At the r2SCAN meta-GGA level, BaRe2Si2 [I4/mmm, tetragonal] shows an average volume per atom of 20.6 Å³ per atom.

At the r2SCAN meta-GGA level, Mn4Co2ZnGa [C2] shows an average volume per atom of 13.0 Å³ per atom.

According to HSE06 hybrid DFT, Al2SeS2 [C2/m, monoclinic] has an average volume per atom of 19.8 Å³ per atom.

At the r2SCAN+rVV10 level, Ta3Co2B3Te [C2/m, monoclinic] shows an average volume per atom of 13.3 Å³ per atom.

At the r2SCAN meta-GGA level, HfOsB [Pmma] shows an average volume per atom of 13.1 Å³ per atom.

At the r2SCAN meta-GGA level, Cu5AuSi [R-3m, rhombohedral] shows an average volume per atom of 13.2 Å³ per atom.

At the r2SCAN meta-GGA level, K4Nb2W3O16 [Fmm2, orthorhombic] shows an average volume per atom of 12.9 Å³ per atom.

At the r2SCAN meta-GGA level, Al2WO6 [P-31m, trigonal] shows an average volume per atom of 9.3 Å³ per atom.

According to r2SCAN meta-GGA, Pt4Cu3Al [Im-3m, cubic] has an average volume per atom of 13.5 Å³ per atom.

According to r2SCAN meta-GGA, IrOF3 [Cc, monoclinic] has an average volume per atom of 13.2 Å³ per atom.

At the r2SCAN+U+rVV10 level, Na3GdMn2O6 [P-1] shows an average volume per atom of 11.9 Å³ per atom.

At the r2SCAN meta-GGA level, LaRh2Zn2 [P4/nmm, tetragonal] shows an average volume per atom of 18.6 Å³ per atom.

At the r2SCAN meta-GGA level, TiMo [Imma, orthorhombic] shows an average volume per atom of 16.0 Å³ per atom.

According to r2SCAN meta-GGA, lithium pentaferrite [F-43m, cubic] has an average volume per atom of 10.4 Å³ per atom. In the lab, LiFe5O8 (P4332) shows a volume of 10.32 Å³/atom (diffraction).

According to r2SCAN meta-GGA, lithium metaarsenite [Pca21, orthorhombic] has an average volume per atom of 13.7 Å³ per atom.

At the r2SCAN+U level, Na4MnOF4 [P3m1, trigonal] shows an average volume per atom of 12.5 Å³ per atom.

According to r2SCAN meta-GGA, Ce2Ni7-type La2Ni7 has an average volume per atom of 14.7 Å³ per atom. As measured, it has a volume of 15.12 Å³/atom (diffraction).

At the r2SCAN meta-GGA level, NaBaGdWO6 [F-43m, cubic] shows an average volume per atom of 14.6 Å³ per atom.

According to GGA-PBE, TaOsP [Pnma, orthorhombic] has an average volume per atom of 14.4 Å³ per atom.

At the GGA-PBEsol level, Hf2FeSi2 [C2/m, monoclinic] shows an average volume per atom of 15.2 Å³ per atom.

According to r2SCAN meta-GGA, titanium(IV) oxide [C2/m, monoclinic] has an average volume per atom of 11.8 Å³ per atom. When TiO2 (P42/mnm) is measured, the volume is 10.39 Å³/atom (300 K, diffraction).

At the r2SCAN+rVV10 level, NaPbSbTe3 [Cc, monoclinic] shows an average volume per atom of 32.4 Å³ per atom.

At the GGA-PBE level, CsCr5S8 [C2/m, monoclinic] shows an average volume per atom of 19.2 Å³ per atom. In the lab, it shows a volume of 18.73 Å³/atom (diffraction).

At the r2SCAN+rVV10 level, Bi2MnO4 [P21] shows an average volume per atom of 16.8 Å³ per atom.